Relaxed structures from a DFT study of interstitial Ag in WO3 (P21/c)

They can include metastable forms and reference structures, such as a clean host or a free molecule. Learned potentials proposed many of the starting structures, and made any amorphous part.

A periodic cell (1 Ag, 120 O and 40 W atoms, charge +2, atomic moments summing to 0.9 μB), relaxed in r2SCAN with forces of up to 0.16 eV/Å left:
161
Lattice="5.0934 -10.3897 7.7434 -10.3788 -5.1948 -7.7494 5.4774 -10.3897 -7.7316" pbc="T T T"
W -3.655 -14.393 -13.805
O -3.675 -14.594 -11.666
O -6.275 -11.373 -11.559
O -1.017 -16.577 -11.547
W -3.697 -14.208 -9.951
O 0.015 -18.413 -9.892
O -2.599 -17.999 -9.91
W 1.477 -14.28 -9.934
O -5.26 -13.218 -9.905
O 0.015 -13.217 -9.914
O -2.574 -12.798 -9.925
W -1.074 -21.971 -9.387
O -2.21 -20.574 -9.422
W -1.096 -16.859 -9.4
O -4.809 -15.807 -9.447
O 0.462 -15.829 -9.429
O -2.211 -15.407 -9.439
W -6.289 -11.642 -9.4
W -1.048 -11.58 -9.399
O -4.803 -10.606 -9.412
O -7.487 -10.217 -9.436
O -2.206 -10.197 -9.434
O 1.536 -19.166 -7.775
O -3.762 -13.977 -7.801
O 1.499 -13.982 -7.779
O -3.761 -8.77 -7.784
O -1.136 -22.39 -7.683
O -1.136 -17.215 -7.684
O -6.391 -12.021 -7.692
O -1.11 -11.998 -7.694
O 4.183 -11.989 -7.676
O -6.416 -6.826 -7.68
O -0.065 -20.57 -6.057
W 1.458 -19.586 -6.07
O -0.074 -15.376 -6.05
W -3.827 -14.358 -6.09
W 1.419 -14.346 -6.065
O -5.357 -10.181 -6.057
W -3.836 -9.177 -6.078
W 1.463 -9.185 -6.073
O -5.392 -4.995 -6.057
O 2.632 -20.968 -6.032
O -2.667 -15.768 -6.018
O 2.605 -15.769 -6.018
O 5.21 -15.38 -6.048
O -2.67 -10.578 -6.037
O 2.618 -10.582 -6.031
O -0.065 -10.175 -6.045
O 5.202 -10.181 -6.014
O -7.98 -5.398 -6.033
O 2.977 -23.579 -5.577
O 0.374 -23.167 -5.588
O 0.389 -17.967 -5.561
O -2.296 -13.169 -5.556
O 2.982 -13.185 -5.557
O -4.89 -12.769 -5.567
O 0.383 -12.766 -5.567
O -4.911 -7.584 -5.558
O 0.377 -7.578 -5.561
W -1.16 -22.163 -5.527
O -2.313 -18.366 -5.53
O 2.981 -18.375 -5.514
W -1.141 -16.985 -5.526
W 4.065 -16.935 -5.512
O 5.66 -12.779 -5.542
W -6.43 -11.781 -5.524
W -1.162 -11.758 -5.525
W 4.132 -11.793 -5.503
O -7.598 -8.002 -5.535
O -2.31 -7.993 -5.533
O 2.973 -7.973 -5.539
W -6.45 -6.608 -5.521
W -1.155 -6.598 -5.515
O 1.398 -19.805 -3.908
O -3.843 -14.594 -3.9
O 1.404 -14.6 -3.908
O 6.68 -14.623 -3.896
O -3.887 -9.427 -3.91
O 1.42 -9.405 -3.908
O -3.887 -4.229 -3.918
O 4.086 -21.784 -3.819
O -1.222 -16.573 -3.813
O 4.082 -16.551 -3.803
O -6.475 -11.382 -3.813
O -1.189 -11.368 -3.812
O 4.063 -11.38 -3.793
O -1.203 -6.177 -3.809
Ag -4.17 -16.845 -3.673
W 1.356 -19.384 -2.204
W 6.644 -19.381 -2.195
O -0.176 -18.406 -2.162
O 5.122 -18.396 -2.162
O -2.784 -18.002 -2.184
O 2.519 -17.991 -2.186
O 7.808 -17.992 -2.171
W 1.35 -14.193 -2.199
W 6.6 -14.217 -2.19
O -5.46 -13.215 -2.151
O -0.186 -13.201 -2.175
O 5.098 -13.207 -2.175
O -2.785 -12.758 -2.171
O 2.501 -12.794 -2.157
W -3.928 -9.032 -2.203
W 1.365 -8.977 -2.207
O -0.176 -8.015 -2.167
O -2.785 -7.607 -2.189
O 2.516 -7.587 -2.182
W 1.379 -3.924 -2.155
O -0.16 -2.84 -2.152
W -3.91 -14.135 -2.144
O -2.791 -2.439 -2.14
O -4.965 -15.899 -1.859
O 5.588 -21.005 -1.69
O 8.191 -20.599 -1.68
O 0.277 -15.809 -1.681
O 5.569 -15.809 -1.659
O -2.398 -15.393 -1.687
O 2.88 -15.396 -1.682
W -1.199 -11.574 -1.656
W 4.036 -11.581 -1.668
O -4.997 -10.617 -1.676
O 0.32 -10.6 -1.661
O -2.38 -10.189 -1.7
O 2.892 -10.187 -1.668
W -1.292 -6.433 -1.653
O 0.266 -5.434 -1.66
O -2.415 -5.013 -1.686
W -1.244 -16.802 -1.641
W 4.022 -16.796 -1.638
O -3.994 -14.038 -0.076
O 1.298 -13.994 -0.053
O 6.623 -19.173 -0.041
O 6.584 -13.96 -0.033
O -1.294 -12.001 0.045
O 1.32 -8.745 -0.035
O 1.337 -3.593 -0.028
O 3.964 -17.211 0.065
O 4.002 -12.009 0.056
O -1.343 -6.832 0.054
W 1.23 -14.416 1.65
O 2.396 -15.798 1.699
O 7.703 -15.747 1.723
O 4.999 -15.361 1.703
W 6.516 -14.367 1.674
O 2.414 -10.572 1.69
O -0.242 -10.183 1.693
O 5.044 -10.176 1.72
W 1.196 -9.085 1.679
O 2.422 -5.399 1.717
W 1.258 -4.005 1.68
O 2.789 -13.22 2.139
W 3.798 -11.74 2.121
O 0.196 -12.785 2.174
O 5.503 -12.73 2.234
W -1.341 -11.801 2.204
O 2.805 -7.995 2.194
O 0.18 -7.557 2.168
O 1.23 -9.401 3.826
O 6.495 -14.638 3.861
O 3.796 -11.409 3.878
W 3.731 -11.7 6.077

A periodic cell (1 Ag, 48 O and 16 W atoms, charge +2, atomic moments summing to 0.9 μB), relaxed in r2SCAN with forces of up to 0.33 eV/Å left:
65
Lattice="0 -10.3897 0 10.5708 0 0.0118 5.0934 -5.1948 7.7434" pbc="T T T"
O 3.909 -6.828 0.028
O 9.279 -6.85 0.064
O 3.963 -1.653 0.08
O 9.243 -1.654 0.085
Ag 6.578 -6.681 0.21
O 2.38 -10.603 1.708
O 7.664 -10.644 1.686
O 4.984 -10.204 1.744
O 10.267 -10.193 1.693
W 1.188 -9.176 1.681
O 2.395 -5.428 1.698
O 7.673 -5.384 1.659
O 4.996 -4.973 1.702
O 10.279 -5.004 1.728
W 1.213 -4.016 1.658
W 6.453 -3.88 1.721
W 6.516 -9.286 1.776
O 5.513 -7.505 2.047
W 3.818 -11.786 2.226
W 9.24 -11.829 2.228
O 2.793 -8.034 2.21
O 8.071 -8.035 2.172
O 10.748 -7.577 2.232
W 3.841 -6.578 2.211
W 9.183 -6.595 2.247
O 2.774 -2.86 2.177
O 8.086 -2.825 2.241
O 5.445 -2.363 2.234
O 10.787 -2.396 2.194
O 6.466 -9.391 3.8
O 6.506 -4.279 3.845
O 11.783 -4.271 3.821
O 3.778 -11.396 3.931
O 9.18 -11.363 3.919
O 11.764 -9.462 3.859
O 3.872 -6.221 3.923
O 9.082 -6.192 3.94
O 4.933 -13.222 5.536
O 10.215 -13.218 5.549
W 11.609 -3.974 5.538
W 6.407 -3.877 5.548
O 7.599 -12.822 5.558
W 6.32 -9.111 5.559
W 11.689 -9.035 5.557
O 4.896 -8.028 5.568
O 10.184 -8.037 5.567
O 7.554 -7.629 5.631
O 12.876 -7.632 5.59
O 12.858 -12.842 5.675
W 9.025 -11.642 6.043
O 5.351 -10.651 5.965
O 7.969 -10.192 6.023
O 10.615 -5.466 6.006
W 14.3 -11.708 6.073
O 10.665 -10.657 6.131
O 13.247 -10.228 6.139
W 8.974 -6.516 6.103
W 14.354 -6.436 6.121
O 5.338 -5.434 6.055
O 7.962 -5.015 6.12
O 13.238 -5.024 6.097
O 6.366 -13.971 7.721
O 11.617 -14.009 7.725
O 6.357 -8.85 7.684
O 11.644 -8.732 7.745

The host's own cell (WO3), relaxed in HSE06 with the lattice held:
{"group": "P2_1/c", "cell": {"a": 5.285, "b": 5.195, "c": 7.74, "beta": 91.36}, "sites": [["O", "4e", 0.0258, 0.5248, 0.7779], ["O", "4e", 0.2524, 0.1952, 0.0055], ["O", "4e", 0.4658, 0.5327, 0.2215], ["W", "4e", 0.2541, 0.2334, 0.2858]]}

A periodic cell (1 Ag, 48 O and 16 W atoms, charge +3), relaxed in HSE06 with forces of up to 0.18 eV/Å left:
65
Lattice="0 -10.3897 0 10.5708 0 0.0118 5.0934 -5.1948 7.7434" pbc="T T T"
O 9.268 -6.762 0.038
O 3.893 -6.706 0.044
O 6.449 -3.697 0.033
O 3.966 -1.522 0.087
O 9.29 -1.453 0.063
O 2.328 -10.583 1.618
O 5.068 -10.135 1.596
W 1.238 -9.188 1.63
W 6.458 -9.002 1.597
O 7.699 -5.38 1.73
O 10.29 -4.955 1.723
W 6.673 -3.94 1.741
W 11.645 -3.788 1.698
O 7.674 -10.545 1.825
O 10.258 -10.134 1.832
O 2.379 -5.367 1.845
W 3.847 -6.346 1.921
O 4.979 -4.969 1.923
O 5.487 -7.521 1.959
W 3.939 -11.765 2.117
O 2.897 -8.136 2.086
O 8.116 -7.99 2.123
O 8.072 -2.769 2.065
O 10.7 -2.309 2.079
W 9.079 -11.581 2.2
O 10.81 -7.53 2.167
W 9.259 -6.616 2.232
O 2.762 -2.73 2.213
O 5.416 -2.361 2.241
O 3.851 -10.889 3.743
O 6.468 -9.275 3.828
Ag 3.822 -8.663 3.812
O 3.826 -6.683 3.836
O 6.546 -4.13 3.829
O 11.703 -4.124 3.802
O 9.12 -11.482 3.945
O 11.795 -9.295 3.882
O 9.153 -6.242 3.932
O 4.877 -13.158 5.477
O 12.909 -12.813 5.488
W 11.854 -3.865 5.511
W 6.382 -3.765 5.527
O 7.564 -12.798 5.649
W 6.611 -9.1 5.562
W 11.63 -8.974 5.601
O 4.765 -8.174 5.587
O 10.12 -8.009 5.637
O 7.544 -7.583 5.65
O 10.205 -13.231 5.681
O 12.804 -7.624 5.781
O 13.245 -5.095 5.829
O 7.96 -10.241 5.926
O 5.3 -5.432 5.89
W 9.199 -11.751 5.986
O 5.329 -10.6 6.006
O 10.576 -10.621 6.002
O 10.599 -5.377 6.014
O 7.9 -5.008 6.038
W 14.386 -11.555 6.098
O 13.169 -10.232 6.057
W 14.439 -6.487 6.085
W 9.089 -6.338 6.089
O 11.813 -14.021 7.625
O 6.272 -14.02 7.666
O 6.394 -8.823 7.703

A periodic cell (1 Ag, 48 O and 16 W atoms, charge +2, net moment 1 μB), relaxed in HSE06 with forces of up to 0.23 eV/Å left:
65
Lattice="0 -10.3897 0 10.5708 0 0.0118 5.0934 -5.1948 7.7434" pbc="T T T"
Ag 3.853 -9.424 0.022
O 3.942 -1.494 0.012
O 9.227 -6.752 0.079
O 9.238 -1.566 0.067
O 4.982 -10.107 1.734
W 6.625 -9.155 1.705
W 11.645 -9.047 1.737
O 2.458 -5.358 1.679
O 5.017 -5.005 1.67
O 10.327 -5.021 1.746
W 1.27 -4.016 1.653
W 6.386 -3.85 1.665
O 7.706 -10.567 1.763
O 2.424 -10.512 1.775
O 10.29 -10.21 1.756
O 7.686 -5.316 1.794
O 5.445 -7.577 2.146
O 10.671 -7.566 2.147
O 2.743 -2.766 2.148
O 5.406 -2.333 2.069
W 9.214 -11.846 2.224
W 3.779 -11.701 2.23
O 2.74 -7.966 2.167
O 8.036 -7.956 2.155
W 3.926 -6.61 2.221
W 9.062 -6.426 2.198
O 8.017 -2.785 2.169
O 10.725 -2.424 2.156
O 6.477 -9.367 3.849
O 6.415 -4.171 3.819
O 11.801 -4.179 3.816
O 9.166 -11.457 3.936
O 3.864 -11.444 3.938
O 11.744 -9.382 3.854
O 3.878 -6.216 3.911
O 9.11 -6.212 3.933
O 7.546 -12.807 5.549
W 6.465 -3.84 5.521
W 11.733 -3.805 5.514
O 10.189 -13.238 5.592
O 12.878 -12.824 5.614
W 11.867 -9.105 5.567
W 6.405 -8.99 5.55
O 4.894 -8.009 5.601
O 7.572 -7.596 5.6
O 12.882 -7.641 5.587
O 4.885 -13.233 5.658
O 10.193 -8.063 5.659
W 9.104 -11.588 6.04
O 5.313 -10.599 6.034
O 13.215 -10.274 5.996
O 7.918 -10.239 6.042
W 9.213 -6.593 5.995
O 5.323 -5.402 6.032
O 10.59 -5.418 5.977
O 13.187 -5.061 6.026
O 7.964 -4.958 6.037
W 14.47 -11.702 6.107
O 10.59 -10.597 6.062
W 14.396 -6.395 6.104
O 11.67 -14.057 7.722
O 6.376 -14.013 7.738
O 9.034 -12.146 7.735
O 6.38 -8.832 7.694
O 11.682 -8.819 7.696

A periodic cell (1 Ag, 48 O and 16 W atoms, charge +1), relaxed in HSE06 with forces of up to 0.16 eV/Å left:
65
Lattice="0 -10.3897 0 10.5708 0 0.0118 5.0934 -5.1948 7.7434" pbc="T T T"
O 3.947 -6.759 0.021
O 3.924 -1.579 0.035
O 9.214 -6.76 0.061
O 9.231 -1.587 0.07
O 5.056 -10.222 1.743
O 10.313 -10.228 1.738
W 6.58 -9.208 1.701
W 11.686 -9.086 1.721
O 2.447 -5.354 1.72
O 5.028 -5.017 1.698
O 10.323 -5.026 1.732
W 1.251 -4.022 1.654
W 6.425 -3.889 1.667
O 7.741 -10.564 1.759
O 2.439 -10.513 1.796
O 7.699 -5.326 1.786
O 5.424 -7.606 2.145
O 10.678 -7.588 2.121
O 5.41 -2.386 2.091
W 9.217 -11.841 2.218
W 3.802 -11.731 2.217
O 8.022 -7.964 2.176
O 2.736 -7.941 2.161
W 3.933 -6.592 2.231
W 9.08 -6.493 2.204
O 2.735 -2.776 2.163
O 8.028 -2.787 2.175
O 10.73 -2.421 2.156
O 6.455 -9.377 3.839
O 11.745 -9.36 3.84
O 6.421 -4.17 3.82
O 11.766 -4.186 3.836
O 3.877 -11.454 3.928
O 9.17 -11.447 3.927
O 3.882 -6.208 3.926
O 9.148 -6.232 3.919
W 6.392 -8.989 5.541
W 6.473 -3.859 5.525
W 11.721 -3.808 5.534
O 10.201 -13.206 5.623
O 7.59 -12.842 5.575
O 12.886 -12.84 5.6
W 11.811 -9.058 5.554
O 4.886 -7.999 5.6
O 10.205 -8.023 5.642
O 7.582 -7.644 5.582
O 12.885 -7.632 5.583
O 4.915 -13.214 5.652
W 9.098 -11.56 6.04
O 5.301 -10.587 6.036
O 10.589 -10.574 6.022
O 13.194 -10.273 5.98
O 7.899 -10.239 5.999
O 5.295 -5.388 6.047
O 10.572 -5.393 6.024
O 7.89 -5.085 5.961
O 13.175 -5.065 6.038
W 14.444 -11.678 6.093
W 9.163 -6.526 6.054
W 14.385 -6.396 6.11
Ag 8.957 -14.307 7.746
O 6.386 -14.033 7.725
O 11.696 -14.05 7.728
O 6.385 -8.839 7.693
O 11.687 -8.826 7.697

A periodic cell (1 Ag, 48 O and 16 W atoms, charge +3, net moment 2 μB), relaxed in HSE06 with forces of up to 0.14 eV/Å left:
65
Lattice="0 -10.3897 0 10.5708 0 0.0118 5.0934 -5.1948 7.7434" pbc="T T T"
O 4.028 -1.66 0.041
O 1.324 -8.73 0.061
O 9.257 -6.779 0.084
O 9.229 -1.562 0.102
Ag 3.413 -9.136 0.313
O 2.416 -10.541 1.607
O 4.976 -10.134 1.628
W 6.604 -9.177 1.688
O 2.445 -5.369 1.733
O 7.641 -5.33 1.719
O 5.002 -4.963 1.688
O 10.305 -5.02 1.739
W 1.247 -4.023 1.668
W 6.434 -3.857 1.66
O 7.695 -10.581 1.776
O 10.266 -10.171 1.772
W 11.583 -9.015 1.888
O 2.809 -8.022 2.126
O 5.452 -7.558 2.134
W 9.2 -11.859 2.221
W 3.875 -11.752 2.216
O 8.038 -7.946 2.19
O 10.677 -7.536 2.226
W 3.984 -6.534 2.219
W 9.015 -6.414 2.22
O 8.027 -2.822 2.195
O 2.739 -2.73 2.171
O 10.72 -2.414 2.155
O 5.461 -2.339 2.175
O 6.435 -9.357 3.835
O 11.823 -9.415 3.817
O 6.47 -4.245 3.833
O 11.773 -4.183 3.83
O 3.864 -11.38 3.902
O 9.174 -11.445 3.922
O 3.888 -6.223 3.913
O 9.065 -6.131 3.93
O 7.612 -12.856 5.543
W 6.419 -8.976 5.539
W 6.493 -3.862 5.522
W 11.734 -3.802 5.527
O 4.957 -13.206 5.641
O 10.226 -13.191 5.611
O 12.926 -12.849 5.59
W 11.86 -9.075 5.575
O 4.917 -7.974 5.633
O 10.253 -8.008 5.57
O 12.919 -7.659 5.589
O 7.607 -7.617 5.588
W 9.112 -11.572 6.029
O 5.284 -10.567 6.039
O 7.891 -10.26 6.011
O 13.177 -10.286 6.028
O 10.59 -5.385 6.045
O 13.192 -5.079 6.026
W 14.47 -11.696 6.118
O 10.572 -10.547 6.05
W 9.225 -6.555 6.074
W 14.415 -6.387 6.141
O 5.326 -5.374 6.083
O 7.961 -5.002 6.19
O 11.736 -14.018 7.733
O 9.044 -12.072 7.747
O 6.401 -8.843 7.716
O 11.663 -8.767 7.699

The host's own cell (WO3), relaxed in DD-RSH-CAM with the lattice held:
{"group": "P2_1/c", "cell": {"a": 5.285, "b": 5.195, "c": 7.74, "beta": 91.36}, "sites": [["O", "4e", 0.0158, 0.5135, 0.7711], ["O", "4e", 0.2527, 0.2087, 0.0045], ["O", "4e", 0.4764, 0.5237, 0.2276], ["W", "4e", 0.2532, 0.2331, 0.2851]]}

A periodic cell (1 Ag, 48 O and 16 W atoms, charge +3), relaxed in DD-RSH-CAM with forces of up to 0.24 eV/Å left:
65
Lattice="0 -10.3897 0 10.5708 0 0.0118 5.0934 -5.1948 7.7434" pbc="T T T"
O 9.267 -6.701 0.033
O 3.881 -6.643 0.036
O 6.447 -3.762 0.042
O 9.295 -1.393 0.043
O 3.963 -1.465 0.08
O 5.112 -10.168 1.638
W 1.242 -9.189 1.637
W 6.461 -9.006 1.596
O 2.365 -10.543 1.654
W 6.668 -3.937 1.74
W 11.655 -3.79 1.698
O 7.739 -5.329 1.791
O 10.339 -4.987 1.769
O 7.728 -10.493 1.879
O 10.307 -10.176 1.878
O 5.461 -7.556 1.92
W 3.849 -6.342 1.89
O 2.412 -5.34 1.885
O 5.017 -5.008 1.945
O 8.026 -2.717 1.998
O 10.664 -2.347 2.02
W 3.935 -11.759 2.118
O 2.884 -8.112 2.089
O 8.089 -7.944 2.08
O 10.782 -7.563 2.129
W 9.082 -11.584 2.187
W 9.26 -6.612 2.229
O 2.731 -2.69 2.182
O 5.375 -2.394 2.206
O 3.853 -10.933 3.735
O 6.457 -9.225 3.835
Ag 3.823 -8.632 3.804
O 3.837 -6.701 3.825
O 6.54 -4.06 3.835
O 11.693 -4.051 3.82
O 9.126 -11.571 3.929
O 11.799 -9.245 3.901
O 9.159 -6.303 3.924
O 4.919 -13.125 5.525
O 12.946 -12.862 5.547
W 11.859 -3.875 5.524
W 6.385 -3.767 5.532
W 6.603 -9.11 5.559
W 11.636 -8.972 5.612
O 4.784 -8.139 5.588
O 10.244 -13.187 5.736
O 7.603 -12.854 5.702
O 10.162 -7.971 5.678
O 7.578 -7.638 5.695
O 12.837 -7.665 5.822
O 5.26 -5.4 5.847
O 13.196 -5.144 5.78
O 7.909 -10.299 5.859
W 9.196 -11.751 5.965
O 5.285 -10.559 5.982
O 10.52 -10.584 5.955
O 13.13 -10.272 6.019
O 10.547 -5.336 5.977
O 7.852 -5.064 5.989
W 14.38 -11.55 6.101
W 14.439 -6.485 6.075
W 9.082 -6.341 6.094
O 11.814 -14.086 7.637
O 6.27 -14.074 7.683
O 6.399 -8.88 7.717

A periodic cell (1 Ag, 48 O and 16 W atoms, charge +1), relaxed in DD-RSH-CAM with forces of up to 0.20 eV/Å left:
65
Lattice="0 -10.3897 0 10.5708 0 0.0118 5.0934 -5.1948 7.7434" pbc="T T T"
O 3.932 -6.692 0.01
O 3.92 -1.526 0.019
O 9.199 -6.708 0.054
O 9.223 -1.509 0.062
W 6.583 -9.193 1.712
W 11.665 -9.059 1.721
O 5.095 -5.07 1.743
W 1.254 -4.009 1.659
W 6.399 -3.863 1.666
O 2.512 -10.45 1.827
O 7.813 -10.493 1.827
O 5.127 -10.275 1.766
O 10.386 -10.283 1.782
O 2.518 -5.285 1.798
O 7.762 -5.257 1.841
O 10.399 -5.089 1.754
O 5.36 -2.426 2.033
O 2.696 -7.894 2.106
O 5.373 -7.656 2.078
O 10.63 -7.634 2.064
O 2.683 -2.712 2.132
O 7.977 -2.727 2.118
O 10.673 -2.479 2.088
W 9.199 -11.835 2.212
W 3.775 -11.699 2.214
O 7.976 -7.898 2.152
W 3.913 -6.589 2.227
W 9.051 -6.458 2.201
O 6.427 -9.31 3.849
O 11.755 -9.297 3.841
O 6.418 -4.107 3.829
O 11.733 -4.125 3.848
O 3.888 -11.496 3.918
O 9.184 -11.531 3.917
O 3.892 -6.293 3.921
O 9.167 -6.27 3.913
W 6.412 -9 5.548
W 6.493 -3.885 5.532
W 11.739 -3.819 5.541
O 7.633 -12.898 5.627
O 12.929 -12.894 5.627
W 11.829 -9.088 5.554
O 7.621 -7.692 5.615
O 12.928 -7.695 5.645
O 4.961 -13.169 5.707
O 10.244 -13.165 5.701
O 4.936 -7.957 5.678
O 10.25 -7.982 5.678
O 7.835 -10.305 5.928
O 13.13 -10.339 5.927
O 7.838 -5.134 5.92
W 9.094 -11.581 6.034
O 5.235 -10.537 6.013
O 10.519 -10.523 5.972
W 9.177 -6.545 6.048
O 5.228 -5.337 5.998
O 10.511 -5.344 6.007
O 13.11 -5.128 5.971
W 14.458 -11.699 6.095
W 14.381 -6.416 6.105
Ag 8.991 -14.305 7.745
O 6.388 -14.093 7.732
O 11.712 -14.107 7.744
O 6.416 -8.908 7.704
O 11.673 -8.894 7.702

A periodic cell (1 Ag, 48 O and 16 W atoms, charge +3, net moment 2 μB), relaxed in DD-RSH-CAM with forces of up to 0.14 eV/Å left:
65
Lattice="0 -10.3897 0 10.5708 0 0.0118 5.0934 -5.1948 7.7434" pbc="T T T"
O 6.592 -8.935 0.019
O 3.937 -6.636 0.011
O 4.072 -1.611 0.033
Ag 3.478 -9.1 0.101
O 1.351 -8.864 0.066
O 9.28 -6.727 0.081
O 9.221 -1.408 0.093
W 6.455 -3.909 1.647
O 2.424 -10.61 1.724
O 4.946 -10.175 1.725
W 6.549 -9.205 1.72
O 7.659 -5.334 1.737
W 1.225 -4.027 1.687
O 5.023 -4.98 1.799
O 10.31 -5.018 1.786
O 7.691 -10.547 1.869
O 10.328 -10.173 1.85
W 11.606 -8.979 1.886
O 2.434 -5.348 1.852
O 2.808 -8.029 2.01
O 8.013 -7.94 2.124
O 5.411 -7.575 2.053
O 10.674 -7.525 2.15
O 8.031 -2.804 2.074
O 2.743 -2.708 2.121
O 10.708 -2.404 2.069
W 3.955 -6.554 2.211
W 9.01 -6.455 2.207
O 5.49 -2.388 2.162
W 9.198 -1.466 2.195
W 3.948 -11.809 2.251
O 11.884 -9.298 3.811
O 6.383 -9.233 3.85
O 6.532 -4.177 3.838
O 11.719 -4.037 3.85
O 9.167 -11.553 3.899
O 3.894 -11.498 3.934
O 3.875 -6.349 3.912
O 9.061 -6.226 3.905
W 6.535 -3.889 5.525
O 7.64 -12.882 5.638
W 11.905 -9.107 5.576
W 6.406 -8.947 5.56
O 10.293 -7.971 5.588
W 11.709 -3.774 5.554
O 5.008 -13.172 5.692
O 10.229 -13.143 5.744
O 12.94 -12.878 5.686
O 4.943 -7.92 5.735
O 12.945 -7.691 5.698
O 7.628 -7.642 5.656
O 10.525 -10.488 5.928
O 7.83 -10.275 5.9
O 13.135 -5.097 5.941
W 9.09 -11.531 6.029
O 5.232 -10.52 6.004
O 13.147 -10.333 5.97
O 5.269 -5.315 5.996
O 10.539 -5.339 5.988
W 14.513 -11.732 6.116
W 9.255 -6.59 6.067
W 14.388 -6.354 6.123
O 7.927 -5.048 6.116
O 6.42 -8.932 7.736
O 11.616 -8.875 7.69

A periodic cell (48 O and 16 W atoms), relaxed in DD-RSH-CAM with forces of up to 0.27 eV/Å left:
64
Lattice="0 -10.3897 0 10.5708 0 0.0118 5.0934 -5.1948 7.7434" pbc="T T T"
O 3.952 -6.673 0.046
O 9.243 -6.699 0.043
O 3.959 -1.5 0.041
O 9.238 -1.484 0.048
W 6.542 -9.194 1.675
W 1.215 -9.147 1.671
W 1.255 -3.998 1.667
W 6.501 -3.951 1.681
O 2.505 -10.471 1.819
O 7.794 -10.481 1.823
O 5.108 -10.254 1.758
O 10.392 -10.257 1.776
O 2.51 -5.281 1.817
O 7.792 -5.271 1.827
O 5.108 -5.06 1.77
O 10.397 -5.064 1.76
O 2.715 -7.904 2.099
O 7.995 -7.899 2.118
O 5.401 -7.64 2.071
O 10.677 -7.636 2.068
O 2.71 -2.706 2.11
O 8.002 -2.708 2.11
O 5.391 -2.437 2.066
O 10.689 -2.445 2.078
W 3.876 -11.753 2.202
W 9.213 -11.795 2.214
W 3.925 -6.602 2.204
W 9.164 -6.559 2.207
O 6.458 -9.287 3.843
O 6.475 -4.093 3.842
O 11.737 -4.092 3.848
O 3.905 -11.496 3.906
O 9.196 -11.511 3.917
O 11.758 -9.287 3.852
O 3.908 -6.317 3.909
O 9.197 -6.303 3.912
W 6.45 -8.997 5.545
W 6.508 -3.856 5.549
O 12.955 -12.898 5.641
W 11.791 -9.047 5.557
O 7.672 -7.707 5.639
W 11.734 -3.802 5.55
O 4.995 -13.147 5.681
O 10.265 -13.141 5.692
O 7.673 -12.902 5.651
O 10.279 -7.953 5.696
O 4.983 -7.945 5.68
O 12.961 -7.706 5.656
O 7.848 -10.325 5.936
O 13.141 -10.338 5.935
O 7.862 -5.142 5.927
O 13.141 -5.125 5.939
O 5.252 -10.524 5.99
O 10.534 -10.522 5.99
O 5.255 -5.33 5.983
O 10.546 -5.329 5.996
W 14.447 -11.653 6.083
W 9.115 -11.6 6.084
W 9.167 -6.459 6.079
W 14.402 -6.404 6.088
O 6.409 -14.104 7.709
O 11.717 -14.109 7.715
O 6.428 -8.913 7.707
O 11.699 -8.909 7.718

A periodic cell (1 Ag, 48 O and 16 W atoms, charge +3, net moment 2 μB), relaxed in HSE06 with forces of up to 0.14 eV/Å left:
65
Lattice="0 -10.3897 0 10.5708 0 0.0118 5.0934 -5.1948 7.7434" pbc="T T T"
O 3.935 -6.751 0.029
O 4.048 -1.661 0.031
O 1.312 -8.774 0.059
O 9.28 -6.788 0.082
O 9.219 -1.487 0.102
Ag 3.429 -9.165 0.247
O 2.411 -10.566 1.606
O 4.971 -10.147 1.65
W 6.589 -9.183 1.704
O 7.633 -5.35 1.702
O 10.29 -5 1.736
O 4.992 -4.95 1.739
W 1.236 -4.017 1.672
W 6.436 -3.877 1.654
O 7.69 -10.577 1.821
O 10.267 -10.154 1.821
O 2.426 -5.364 1.796
W 11.593 -9.007 1.895
O 2.815 -8.027 2.088
O 5.453 -7.549 2.101
O 8.046 -2.835 2.139
O 10.737 -2.387 2.113
W 9.198 -11.86 2.215
W 3.899 -11.768 2.221
O 8.049 -7.954 2.18
O 10.694 -7.518 2.217
W 3.969 -6.547 2.218
W 9.018 -6.426 2.212
O 2.752 -2.734 2.159
O 5.479 -2.345 2.179
O 11.875 -9.395 3.817
O 6.4 -9.308 3.836
O 6.52 -4.226 3.826
O 11.726 -4.112 3.836
O 9.169 -11.503 3.927
O 3.863 -11.403 3.91
O 3.881 -6.278 3.925
O 9.065 -6.144 3.922
W 6.405 -8.957 5.549
O 10.245 -8.026 5.547
W 6.521 -3.888 5.521
W 11.711 -3.781 5.544
O 4.946 -13.23 5.632
O 7.591 -12.842 5.601
O 12.894 -12.818 5.623
W 11.902 -9.109 5.585
O 7.589 -7.597 5.6
O 12.898 -7.639 5.634
O 10.185 -13.201 5.698
O 4.894 -7.979 5.686
W 9.1 -11.55 6.04
O 5.298 -10.584 6.026
O 10.586 -10.552 6.002
O 13.212 -10.271 6.023
O 7.894 -10.23 5.964
O 5.324 -5.374 6.039
O 10.594 -5.392 6.024
O 13.191 -5.045 5.99
W 14.508 -11.738 6.11
W 9.255 -6.598 6.054
W 14.393 -6.368 6.129
O 7.961 -5.007 6.162
O 11.733 -14.052 7.742
O 6.421 -8.872 7.712
O 11.63 -8.801 7.685
